DFT results

r2SCAN meta-GGA predicts that tetragonal MgNa2SnS4 (space group I-4) has a bulk modulus B0 of 28 GPa.

rev-vdW-DF2 gives trigonal Hf3NbSe7Te (space group P3m1) a N(E) within ~0.4 eV of EF of 0.278 states/eV per atom.

rVV10 predicts that orthorhombic Mo2NbSnS8 (space group Amm2) (-1.6% uniaxial strain along [001]) has a N(E) within ~0.4 eV of EF of 0.453 states/eV per atom, an E_strain of 1.458 meV per atom and an axial stress under uniaxial loading (tensile positive) of -1.437 GPa.

rVV10 predicts that triclinic C7H5Br2NO2 (space group P-1) (at 3 GPa) (remark: doubtful) has a hole effective mass mh* harmonically averaged over directions of 2.697 m₀.

DFT (PBEsol) gives hexagonal VPtGa (space group P63/mmc) (remark: not the ground state; doubtful; without LO-TO splitting) a highest optical phonon frequency at Γ of 242 1/cm.

As measured, CHN5O3 (Cc) has a = 7.995, b = 9.14, c = 6.227 Å (single crystal, 173 K, single-crystal X-ray diffraction, on the paper's own axes). HSE06+D3 predicts that monoclinic CHN5O3 (space group Cc) (-2.4% uniaxial strain along [001]) has a cell parameter a of 8.023 angstrom, a lattice constant c of 6.162 angstrom, a theoretical density of 1.923 g/cm^3, an avg. NN distance rNN of 1.221 angstrom, a smallest first-neighbour distance of oxygen of 1.013 angstrom and a d_max from O to its first coordination shell of 1.218 angstrom.

r2SCAN meta-GGA gives TaRuP (space group Pnma) a volume of 14.0 Å³ per atom.

DFT (PBEsol) predicts that tetragonal CuNi2VS4 (space group P-42m) has a magnetic moment per atom of 0.20 Bohr magnetons per atom.

HSE06 hybrid DFT predicts that orthorhombic CdGeMg2O4 (space group Pmm2) (on the lattice of CdSnMg2O4) has a theoretical E_gap of 1.09 eV.

r2SCANh predicts that monoclinic In3GaAl2As6 (space group Cm) (-1.2% biaxial strain in the (001) plane) has an absorption edge at α = 10 μm⁻¹ of 2.560 eV, an optical reflectivity at a wavelength of 589 nm of 31.04 %, a real refractive index (589 nm) of 3.499, a k (589 nm) of 0.235, a real refractive index (193 nm) of 1.835 and a k (193 nm) of 2.732.

r2SCAN meta-GGA predicts that BaLaAgS3 (space group Cmcm) has a volume of 26.3 Å³ per atom.

PBE0 predicts that Y2InAlN4 (space group C2/m) has a theoretical E_gap of 3.36 eV.

MACE-MPA-0 (machine-learned potential) gives MoWRu2Co4 (space group Amm2) a bulk modulus B0 of 254 GPa.

DFT (PBEsol) predicts that Li3VS3Te (space group R3m) has an effective mass of electrons of 2.00 m₀.

r2SCAN meta-GGA predicts that orthorhombic CoCu4Ti7 (space group Cmm2) (on the lattice of CoCu4Al7) has an avg. NN distance rNN of 2.422 angstrom and an avg. 1NN shell distance (Ti site) of 2.698 angstrom.

MS0 gives tetragonal Au2CuBi (space group P4/mmm) an E_f of 0.06 eV atom⁻¹.